Within HSE06, Ca2Ir3As in R-3m is found to have a bulk modulus of 157 GPa.
Na2SrSe2 in P-3m1, no. 164 was studied in WC, where its volume equals 27.5 Å³ per atom.
GaAl6BN8 in F-43m, no. 216 (external pressure of 1.5 GPa) was studied in PBEsol, where its volume equals 9.9 Å³ per atom.
AuCuGa2O4 in P-6m2, no. 187 was studied in r2SCAN, where its volume equals 11.5 Å³ per atom.
Sb2Ge2O7 in C2/m (at 12 GPa) was studied in r2SCAN+SOC, where its volume equals 11.5 Å³ per atom.
Within HSE06, Al6As5Sb in P3m1, no. 156 is found to have a computed band gap of 1.14 eV.
Within PET-OMat-S (machine-learned potential), CdMgZnTe3 in Cc, no. 9 is found to have an energy of formation of -0.60 eV per atom.
Rh2CdMg3 in Cmmm was studied in LDA, where its energy of formation equals -0.38 eV per atom.
Hg5SSeTe3 in R3m (-2% uniaxial strain along [0001]) was studied in LDA, where its computed band gap equals 0.00 eV.
Within r2SCAN, ordered Al0.25Ga0.75P0.5Sb0.5 in Pm, no. 6 is found to have an energy of formation of -0.35 eV per atom.
ZnO (ε_biax = -3% in the (10-10) plane, all other strains zero) was studied in Tersoff (force field), where its lowest optical phonon at the zone centre (negative if imaginary) equals 146.5 cm⁻¹.
MgCdSSe in R3m (-1.5% biaxial strain in the (0001) plane) was studied in PBEsol+D3, where its computed band gap equals 1.31 eV.
TaPt in Cmcm, no. 63 ((010) plane strained biaxially by +1.5%) was studied in r2SCAN, where its volume equals 16.9 Å³ per atom.
Li3BrI2 in Imm2, no. 44 was studied in r2SCAN, where its volume equals 30.1 Å³ per atom.
YNiAs in P-6m2, no. 187 was studied in HSE06, where its density of states within about 0.2 eV of the Fermi level equals 0.338 states/eV per atom and its mean Fermi velocity equals 4.942 10⁵ m/s.
Zn2Hf2SO5 in P1 was studied in PBEsol, where its energy of formation equals -2.36 eV per atom.
Within r2SCAN, SnGeMoSiO6 in R3 (remark: doubtful: it includes the strain energy of another functional's geometry) is found to have an energy of mixing from Sn2MoSiO6 and Ge2MoSiO6 in the R3 structure of -3.724 meV/atom.
MoFe3Si2 in P4/mmm was studied in SCAN, where its density of states within about 0.2 eV of the Fermi level equals 0.404 states/eV per atom.
Within ωB97X, wurtzite MgSe in P63mc, no. 186 is found to have a volume of 26.4 Å³ per atom.
YInSc2Al2N6 in Cm (+1.5% shear strain between [001] and [010]) was studied in r2SCAN, where its energy relative to the unstrained cell equals 1.328 meV/atom and its shear stress equals 2.546 GPa.
ScAlO3 in R3c, no. 161 was studied in TASK (remark: doubtful), where its mean electron mass equals 2.73 electron masses.
VNbC2 in Pmm2, no. 25 was studied in optB86b-vdW, where its volume equals 10.5 Å³ per atom.
ordered In0.2Ga0.2Al0.6Sb in Imm2, no. 44 was studied in PET-MAD-S 1.6 (machine-learned potential), where its elastic Debye temperature equals 243.3 K.
SiP in C2/m, no. 12 (under uniaxial strain of -1.5% in the [010] direction) was studied in HSE06+D3(BJ), where its volume equals 19.0 Å³ per atom. Measurements on unstrained SiP (Cmc21) find a volume of 20.64 Å³/atom (293 K, diffraction).